CrO(OH) (Pmn21) by r²SCAN → largest atomic magnetic moment 2.38 μB, magnetisation μ<sub>0M</sub> 0.00 T, magnetic energy difference ΔE = E<sub>other</sub> − E<sub>FM</sub> (lowest-energy other order) -13 meV per magnetic atom
yttrium manganese oxide Y<sub>2</sub>Mn<sub>6</sub>O<sub>9</sub> (C2/m, No. 12) by r2SCAN+U → largest atomic magnetic moment 4.22 μB, magnetisation μ<sub>0M</sub> 0.00 T, magnetic energy difference ΔE = E<sub>other</sub> − E<sub>FM</sub> (lowest-energy other order) -49 meV per magnetic atom
cobalt iron aluminum oxide CoFe<sub>4</sub>AlO<sub>8</sub> (R3m, No. 160) by r2SCAN+U → largest atomic magnetic moment 3.96 μB, magnetisation μ<sub>0M</sub> 1.27 T, magnetic energy difference ΔE = E<sub>other</sub> − E<sub>FM</sub> (lowest-energy other order) -65 meV per magnetic atom
K<sub>3</sub>FeTe<sub>2</sub>O<sub>9</sub> (P-1, No. 2) by r²SCAN → largest atomic magnetic moment 3.88 μB, magnetisation μ<sub>0M</sub> 0.00 T, magnetic energy difference ΔE = E<sub>other</sub> − E<sub>FM</sub> (lowest-energy other order) -8 meV per magnetic atom
K2Fe4O7 (P-31m) by r²SCAN → largest atomic magnetic moment 3.85 μB, magnetisation μ<sub>0M</sub> 0.00 T, magnetic energy difference ΔE = E<sub>other</sub> − E<sub>FM</sub> (lowest-energy other order) -392 meV per magnetic atom
U2VN4 (I4/mmm) by r²SCAN → largest atomic magnetic moment 0.90 μB, magnetisation μ<sub>0M</sub> 0.13 T, Fermi-level spin polarization magnitude 52 %
Fe-Pd-Al compound FePd<sub>6</sub>Al (Fm-3m, No. 225) by r²SCAN → largest atomic magnetic moment 3.58 μB, magnetisation μ<sub>0M</sub> 0.00 T, Fermi-level spin polarization magnitude 0.0 %, magnetic energy difference ΔE = E<sub>other</sub> − E<sub>FM</sub> (lowest-energy other order) -14.7 meV per magnetic atom
Fe(OH)<sub>2</sub>Cl (P-42<sub>1</sub>m, No. 113) by r²SCAN → largest atomic magnetic moment 3.73 μB, magnetisation μ<sub>0M</sub> 0.00 T, magnetic energy difference ΔE = E<sub>other</sub> − E<sub>FM</sub> (lowest-energy other order) -200.4 meV per magnetic atom
sodium manganese oxide NaMn<sub>3</sub>O<sub>6</sub> (P1, No. 1) by PBE → largest atomic magnetic moment 3.58 μB, magnetisation μ<sub>0M</sub> 0.21 T, magnetic energy difference ΔE = E<sub>other</sub> − E<sub>FM</sub> (lowest-energy other order) -62 meV per magnetic atom
ruthenium molybdenum bromide RuMoBr<sub>6</sub> (Pmm2, No. 25) by r2SCAN+U+rVV10 → largest atomic magnetic moment 2.18 μB, magnetisation μ<sub>0M</sub> 0.00 T
potassium niobium vanadium fluoride K<sub>2</sub>NbVF<sub>6</sub> (Fm-3m, No. 225) by PBE → largest atomic magnetic moment 2.17 μB, magnetisation μ<sub>0M</sub> 0.00 T
lithium thallium cobalt sulfide LiTlCoS<sub>2</sub> (Imma, No. 74) by r²SCAN → largest atomic magnetic moment 2.18 μB, magnetisation μ<sub>0M</sub> 0.00 T, magnetic energy difference ΔE = E<sub>other</sub> − E<sub>FM</sub> (lowest-energy other order) -137 meV per magnetic atom
silver iron platinum oxide AgFePt<sub>2</sub>O<sub>6</sub> (Cmmm, No. 65) by r2SCAN+U → largest atomic magnetic moment 3.55 μB, magnetisation μ<sub>0M</sub> 0.30 T, magnetic energy difference ΔE = E<sub>other</sub> − E<sub>FM</sub> (lowest-energy other order) 16 meV per magnetic atom
calcium molybdenum oxide CaMo<sub>2</sub>O<sub>4</sub> (I4<sub>1</sub>/amd, No. 141) by r2SCAN+U → largest atomic magnetic moment 1.72 μB, magnetisation μ<sub>0M</sub> 0.00 T, magnetic energy difference ΔE = E<sub>other</sub> − E<sub>FM</sub> (lowest-energy other order) -116.2 meV per magnetic atom
Sr4MnO5 (R3m) by r2SCAN+U → largest atomic magnetic moment 4.37 μB, magnetisation μ<sub>0M</sub> 0.00 T, magnetic energy difference ΔE = E<sub>other</sub> − E<sub>FM</sub> (lowest-energy other order) -53 meV per magnetic atom
Ba2FeIF6 (P4/mmm) by r2SCAN+U → largest atomic magnetic moment 3.87 μB, magnetisation μ<sub>0M</sub> 0.00 T, magnetic energy difference ΔE = E<sub>other</sub> − E<sub>FM</sub> (lowest-energy other order) -163 meV per magnetic atom
zirconium cobalt silicide ZrCoSi (P4/nmm, No. 129) by r²SCAN (remark: the magnetic order is undecided) → largest atomic magnetic moment 0.46 μB, magnetisation μ<sub>0M</sub> 0.00 T, Fermi-level spin polarization magnitude 0.0 %, magnetic energy difference ΔE = E<sub>other</sub> − E<sub>FM</sub> (lowest-energy other order) -1.1 meV per magnetic atom
Y6FeSb2 (P-62m) by r²SCAN → largest atomic magnetic moment 2.74 μB, Fermi-level spin polarization magnitude 0.0 %
cesium vanadium oxide CsVO<sub>2</sub> (I-42d, No. 122) by r2SCAN+U → largest atomic magnetic moment 1.37 μB, magnetisation μ<sub>0M</sub> 0.00 T, magnetic energy difference ΔE = E<sub>other</sub> − E<sub>FM</sub> (lowest-energy other order) -2 meV per magnetic atom
La2NiMnO6 (Fm-3m) by r²SCAN → largest atomic magnetic moment 2.63 μB, magnetisation μ<sub>0M</sub> 0.51 T, magnetic energy difference ΔE = E<sub>other</sub> − E<sub>FM</sub> (lowest-energy other order) 18 meV per magnetic atom; vs lab value: La2NiMnO6 (P21/c): saturation moment per atom 0.439 μB (polycrystal, 5 K, magnetization up to 5 T); La2NiMnO6 (double perovskite): ordered moment 3 μB (ceramic, for Mn, neutron diffraction)
Ce-Ga compound CeGa (Cmcm, No. 63) by PBE → largest atomic magnetic moment 0.79 μB, magnetisation μ<sub>0M</sub> 0.24 T, Fermi-level spin polarization magnitude 82 %, magnetic energy difference ΔE = E<sub>other</sub> − E<sub>FM</sub> (lowest-energy other order) 3 meV per magnetic atom
iron iridium silicide Fe<sub>2</sub>IrSi (P4/nmm, No. 129) by r²SCAN → largest atomic magnetic moment 2.94 μB, magnetisation μ<sub>0M</sub> 1.24 T, Fermi-level spin polarization magnitude 20 %, magnetic energy difference ΔE = E<sub>other</sub> − E<sub>FM</sub> (lowest-energy other order) 57.1 meV per magnetic atom
magnesium scandium titanium oxide MgScTi<sub>2</sub>O<sub>6</sub> (R3, No. 146) by r2SCAN+rVV10 (remark: the magnetic order is undecided) → largest atomic magnetic moment 0.36 μB, magnetisation μ<sub>0M</sub> 0.11 T, Fermi-level spin polarization magnitude 100 %, magnetic energy difference ΔE = E<sub>other</sub> − E<sub>FM</sub> (lowest-energy other order) 4.6 meV per magnetic atom
Pu-Sc compound PuSc<sub>4</sub> (Amm2, No. 38) by PBE → largest atomic magnetic moment 5.36 μB, magnetisation μ<sub>0M</sub> 0.00 T, Fermi-level spin polarization magnitude 0.0 %, magnetic energy difference ΔE = E<sub>other</sub> − E<sub>FM</sub> (lowest-energy other order) -109 meV per magnetic atom
RbCo2O4 (Cc) by r2SCAN+U → largest atomic magnetic moment 2.88 μB, magnetisation μ<sub>0M</sub> 0.10 T, magnetic energy difference ΔE = E<sub>other</sub> − E<sub>FM</sub> (lowest-energy other order) -451 meV per magnetic atom
iron niobium nitride Fe<sub>3</sub>NbN<sub>4</sub> (Pm-3m, No. 221) by r²SCAN → largest atomic magnetic moment 3.48 μB, magnetisation μ<sub>0M</sub> 0.00 T, Fermi-level spin polarization magnitude 0.0 %, magnetic energy difference ΔE = E<sub>other</sub> − E<sub>FM</sub> (lowest-energy other order) -174 meV per magnetic atom
rubidium tungsten chloride Rb<sub>2</sub>WCl<sub>6</sub> (I4/mmm, No. 139) by r2SCAN+U+rVV10 → largest atomic magnetic moment 1.26 μB, magnetisation μ<sub>0M</sub> 0.00 T, magnetic energy difference ΔE = E<sub>other</sub> − E<sub>FM</sub> (lowest-energy other order) -2 meV per magnetic atom
thallium palladium bromide Tl<sub>3</sub>PdBr<sub>5</sub> (Immm, No. 71) by r2SCAN+rVV10 → largest atomic magnetic moment 0.86 μB, magnetisation μ<sub>0M</sub> 0.00 T, magnetic energy difference ΔE = E<sub>other</sub> − E<sub>FM</sub> (lowest-energy other order) -60.4 meV per magnetic atom
Mn<sub>2</sub>O<sub>3</sub>(OH) (P2<sub>1</sub>, No. 4) by r2SCAN+U → largest atomic magnetic moment 3.23 μB, magnetisation μ<sub>0M</sub> 1.33 T, Fermi-level spin polarization magnitude 100 %, magnetic energy difference ΔE = E<sub>other</sub> − E<sub>FM</sub> (lowest-energy other order) 47 meV per magnetic atom
Fe-Co compound Fe<sub>2</sub>Co<sub>3</sub> (R-3m, No. 166) by r²SCAN → largest atomic magnetic moment 2.98 μB, magnetisation μ<sub>0M</sub> 2.34 T, Fermi-level spin polarization magnitude 48 %, magnetic energy difference ΔE = E<sub>other</sub> − E<sub>FM</sub> (lowest-energy other order) 194 meV per magnetic atom
tetragonal OsVO4 (I4_1md) by r²SCAN → largest atomic magnetic moment 0.69 μB, magnetisation μ<sub>0M</sub> 0.00 T, magnetic energy difference ΔE = E<sub>other</sub> − E<sub>FM</sub> (lowest-energy other order) -12 meV per magnetic atom
Co<sub>3</sub>Sb<sub>2</sub>O<sub>6</sub> (P-1, No. 2) by r2SCAN+U (remark: the magnetic order is undecided) → largest atomic magnetic moment 2.60 μB, magnetisation μ<sub>0M</sub> 0.19 T, magnetic energy difference ΔE = E<sub>other</sub> − E<sub>FM</sub> (lowest-energy other order) -2 meV per magnetic atom